Computed values

formula, space group, system, functional, remark, result, experiment
monoclinic Na2PS3, No. 12, "K atom occupying a Na lattice site (K_Na) (site 2 of 2), on 1 of 12 sublattice sites", PBE, -, computed widest gap near the Fermi level 2.707 eV; computed gap between filled and empty levels 2.707 eV, -
(11-20) hexagonal Na-Hg compound NaHg2 surface, No. 191, thickness t = 10.3 Å, r2SCAN+D4+SOC, doubtful: it includes the strain energy of another functional's geometry, surface energy 0.6 J/m2, -
orthorhombic ordered Si0.5Ge0.5O2, No. 65, -, PBE, -, volume 9 Å³/atom, -
tin oxide (SnO2), -, "(100)-oriented slab, thickness ≈ 12 Å", HSE06, -, computed smallest direct gap 3.094 eV, -
tetragonal Ir-Co-Ni-Al compound IrCoNiAl3, No. 99, "Ge atom occupying an Al lattice site (Ge_Al) (next to 6 Al, 4 Ir and 4 Ni), 8.33% Ge doping", r2SCAN, -, density of states within about 0.4 eV of the Fermi level 0.289 states/eV per atom; spin polarisation near the Fermi level 13.02 %; net spin moment of the cell 3.245 μB; largest spin moment on one atom 0.835 μB, -
trigonal Mo2SSe2Te, No. 156, -, HSE03, -, computed widest gap near the Fermi level 0.517 eV; computed gap between filled and empty levels 0.517 eV, -
tetragonal ordered Sn0.5Ge0.5O, No. 99, -, rVV10, -, shear modulus (Hill average) 20.13 GPa; Young's modulus (Hill average) 52.19 GPa; energy of mixing from SnO and GeO in the P4/nmm structure 13.50 meV/atom; Poisson's ratio (Hill average) 0.296, -
trigonal W2S2SeTe, No. 156, "neutral vacancy on the Te sublattice (V_Te), 24 atoms/cell", rev-vdW-DF2, -, computed widest gap near the Fermi level 0.246 eV; computed gap between filled and empty levels 0.246 eV, -
(11-20) rhombohedral ordered PbS0.6Te0.4 surface, No. 166, thickness t = 6.5 Å, LDA, doubtful: it includes the strain energy of another functional's geometry, surface energy 0.7 J/m2, -
(110) cubic Au-Ag-Zn compound AuAgZn2 surface, No. 225, thickness t = 8.8 Å, WC, -, density of states within about 0.2 eV of the Fermi level 0.297 states/eV per atom, -
GeBi4Te7, P-3m1, "neutral Te vacancy (site 4 of 4), 36-atom cell", PBEsol0, -, computed widest gap near the Fermi level 1.340 eV; computed gap between filled and empty levels 1.340 eV, "undoped GeBi4Te7 (P-3m1): band gap 0.21 eV (powder, temperature dependence of resistivity in the intrinsic region)"
HfSnS4, Imma, "(110) surface, 5.1 Å film", PBE0@PBE, -, computed band gap 3.0 eV, -
rhombohedral tantalum cobalt nickel silicide (Ta2CoNiSi2), No. 160, "neutral vacancy on the Co sublattice (V_Co), 24-atom cell, chemical potentials of the pure elements", PBEsol, -, formation energy 1.0 eV, -
(11-20) beta-NaS surface, -, thickness t = 4.5 Å, HSE06, -, ionization potential 4.4 eV, -
Pt4S2Se3Te3, P3m1, -, PBEsol, -, density of states within about 0.4 eV of the Fermi level 0.330 states/eV per atom, -
monoclinic W3MoS7Te, No. 8, "nanosheet, 2 layers thick", WC, doubtful, ionization potential 4.7 eV, -
hcp Cu, No. 194, -, PBE+D3(BJ), -, volume 11 Å³/atom, "Cu (Fm-3m): volume 11.49 Å³/atom (180 K, diffraction)"
In2GaAl2N5, R3m, "Pb substituting for In (site 2 of 2), 1 in 6", PBEsol, -, lattice constant a 3.283 Å; lattice constant c 41.03 Å; mean distance from the doped site to its 4 nearest neighbours 2.224 Å; change in volume per atom 1.469 %, -
trigonal ordered InSe0.5S0.5, No. 164, -, r2SCAN+D4, -, elastic constant C13 11.38 GPa; elastic constant C33 30.65 GPa; elastic constant C44 8.59 GPa, -
orthorhombic Ti-Mo compound TiMo, No. 65, "neutral Ti-on-Mo antisite (Ti_Mo), 32 atoms/cell", r2SCAN, -, density of states within about 0.4 eV of the Fermi level 1.103 states/eV per atom, -
(010) monoclinic ordered Ga0.75Al0.25As surface, No. 8, thickness t = 6.1 Å, PBEsol, -, ionization potential 5.4 eV, -
YTaO4, P21, -, PBE0@PBE, -, computed band gap 5.7 eV, YTaO4 (phase not stated): optical gap 5.2 eV (luminescence excitation spectrum)
fluorite-type NiSi2, -, "Ge atom occupying a Si lattice site (Ge_Si), on 1 of 16 sublattice sites", r2SCAN, -, substitution energy 0.5 eV, -
(100) orthorhombic Ag2GeS3 surface, No. 36, thickness t = 17.5 Å, LAK, -, computed band gap 1.5 eV, bulk Ag2GeS3 (Cmc21): band gap 1.98 eV (optical absorption edge)
(11-20) rhombohedral Co-Ag compound CoAg surface, No. 166, thickness t = 8.0 Å, PBE, -, density of states within about 0.2 eV of the Fermi level 1.102 states/eV per atom; spin polarisation near the Fermi level -68.30 %; largest spin moment on one atom 1.872 μB, -
cubic strontium barium niobium oxide (SrBaNb2O6), No. 225, "neutral vacancy on the O sublattice (V_O), 30 atoms/cell", PBE, -, density of states within about 0.4 eV of the Fermi level 0.321 states/eV per atom, -
orthorhombic platinum nickel silicide (PtNiSi2), No. 31, "(100) slab, thickness t = 3.5 Å", PBEsol, -, density of states within about 0.2 eV of the Fermi level 0.665 states/eV per atom, -
trigonal WMoSe2Te2, No. 156, "neutral Se-on-W antisite (Se_W) (next to 6 Se), 48 atoms/cell", WC, -, computed gap between filled and empty levels 0.027 eV, -
SnGeN2, Ima2, "(010) surface, 3.9 Å film", PBE, -, surface energy 1.0 J/m2, -
orthorhombic Si3Ge2Sn, No. 44, -, PBE, -, lattice constant a 4.065 Å; lattice constant b 4.070 Å; lattice constant c 17.31 Å; density 4.039 g/cm³; mean distance to the nearest neighbour 2.462 Å; shortest distance between two atoms other than H 2.414 Å, -
BaSnF4, P4/nmm, "neutral F vacancy (next to 4 Ba), 24-atom cell", vdW-DF-cx, doubtful, net spin moment of the cell 0.333 μB; largest spin moment on one atom 0.102 μB, -
hexagonal Pt-Sn compound Pt2Sn3, No. 194, "neutral vacancy on the Sn sublattice (V_Sn) (10-fold site), platinum-rich, 30 atoms/cell", PBE, doubtful: it includes the strain energy of another functional's geometry, formation energy 0.2 eV, -